Simulation summary

B2 CoFe, at p = 6 GPa / PBEsol / unit-cell parameter a 2.785 angstrom / ρ 8.820 g cm⁻³ / ⟨dNN⟩ 2.412 angstrom / min. Co–1NN distance 2.412 angstrom / longest center-to-vertex distance in the Co coordination polyhedron 2.412 angstrom / volume change -2.603 %; vs experimental value: CoFe (wairauite, Pm-3m) at ambient pressure: density = 8.23 g/cm³ (calculated from X-ray cell); CoFe (Pm-3m) at ambient pressure: a = 2.856 Å
Sr2ZrSnO6 (P4mm) / SevenNet-l3i5+D3(BJ) (machine-learned potential) / cell volume per atom 14.1 Å³/atom
B2NP (P-4m2, tetragonal) / PBE / unit-cell parameter a 2.906 angstrom / unit-cell edge length c 4.154 angstrom / ρ 3.154 g cm⁻³ / ⟨dNN⟩ 1.740 angstrom
Rb2AuInBr6 (Fm-3m) / WC / formation energy per atom -1.14 eV atom⁻¹
Cd5ZnS6 (R3, rhombohedral), (0001) biaxial strain, ε = -1% / PBEsol / average electron effective mass 0.13 m0
SnSiGe2 (Cm) / WC / cell volume per atom 25.1 Å³/atom
HfWCN (R3m, rhombohedral), at p = 15 GPa / r2SCAN / DOS within ~0.2 eV of EF 0.280 states/eV per atom / avg. Fermi velocity vF 6.953 10⁵ m/s
Ca2NiNbO6 (P21/m, monoclinic) / PBE+U / magnetization M 0.10 Bohr magnetons per atom